monoclinic WO3 (P21/c, No. 14) by DFT (PBEsol) -> theoretical largest gap near EF 1.449 eV, theoretical energy gap between occupied and unoccupied states 1.449 eV; vs experimental value: band gap 2.7 eV (indirect)
ordered PbSe0.6Te0.4 (Immm, No. 71), neutral Pb vacancy (V_Pb) (site 1 of 3), 30-atom host supercell by DFT-LDA -> theoretical largest gap near EF 0.334 eV, theoretical energy gap between occupied and unoccupied states 0.000 eV
InAl2As3 (Cc), B substituting for Al (site 1 of 2), 1 in 12 by hybrid DFT (HSE06) -> theoretical largest gap near EF 1.790 eV, theoretical energy gap between occupied and unoccupied states 1.790 eV
HgZn2S3 (Pmm2, No. 25), Hg-site Cd (Cd_Hg), 25% Cd doping by hybrid DFT (HSE06) -> theoretical largest gap near EF 2.075 eV, theoretical energy gap between occupied and unoccupied states 2.075 eV
CaLa2ZrO6 (P21/c, No. 14), O-site S (S_O) (site 3 of 3), 1 out of 24 by mBEEF -> theoretical largest gap near EF 4.481 eV, theoretical energy gap between occupied and unoccupied states 4.481 eV
Ba2MnAs2O8 (P-1, No. 2), As-site Sn (Sn_As), 1 out of 4 by HISS -> theoretical largest gap near EF 3.239 eV, theoretical energy gap between occupied and unoccupied states 3.239 eV, net magnetic moment of the simulation cell (spin only) 9 μB, largest single-site spin moment (m_max) 4.324 μB
Zr5S2Se8 (C2/m) by rVV10 -> theoretical largest gap near EF 0.315 eV, theoretical energy gap between occupied and unoccupied states 0.315 eV
AuRhO2 (P63/mmc, No. 194) by r2SCAN+D3(BJ) -> theoretical largest gap near EF 0.722 eV, theoretical energy gap between occupied and unoccupied states 0.722 eV
CsNa2Bi (Pmmn, No. 59) by hybrid DFT (HSE06) -> theoretical largest gap near EF 0.448 eV, theoretical energy gap between occupied and unoccupied states 0.448 eV
Ag3PSe4 (Pmn21), Si substituting for P, 1 in 4 by hybrid DFT (HSE06) -> theoretical largest gap near EF 1.425 eV, theoretical energy gap between occupied and unoccupied states 0.000 eV
cubic Hf3N4, Hf-site Au (Au_Hf), 1 out of 12 by hybrid DFT (HSE06) -> theoretical largest gap near EF 0.438 eV, theoretical energy gap between occupied and unoccupied states 0.000 eV; vs experimental value: undoped Hf3N4 (I-43d): band gap 1.8 eV (at an unstated temperature, by x-ray absorption and emission)
ordered In0.875Ga0.125Se0.625S0.375 (P3m1, No. 156) by M05-2X -> theoretical largest gap near EF 3.439 eV, theoretical energy gap between occupied and unoccupied states 3.439 eV
KTlO2 (R-3m, No. 166) by hybrid DFT (HSE06) -> theoretical largest gap near EF 2.082 eV, theoretical energy gap between occupied and unoccupied states 2.082 eV
BeGaAlTe4 (I-4, No. 82), neutral Te vacancy (V_Te), 35-atom host supercell by r2SCAN0 -> theoretical largest gap near EF 2.438 eV, theoretical energy gap between occupied and unoccupied states 2.438 eV
Co4B6O13 (I-43m, No. 217), Co-site Cu (Cu_Co), 1 out of 8 by hybrid DFT (HSE06) (remark: not the ground state) -> theoretical largest gap near EF 2.664 eV, theoretical energy gap between occupied and unoccupied states 1.839 eV, net magnetic moment of the simulation cell (spin only) 22 μB, largest single-site spin moment (m_max) 2.626 μB
RuI3, Pt substituting for Ru in a sheet, 1 in 8 by mBEEF -> theoretical largest gap near EF 0.640 eV, theoretical energy gap between occupied and unoccupied states 0.000 eV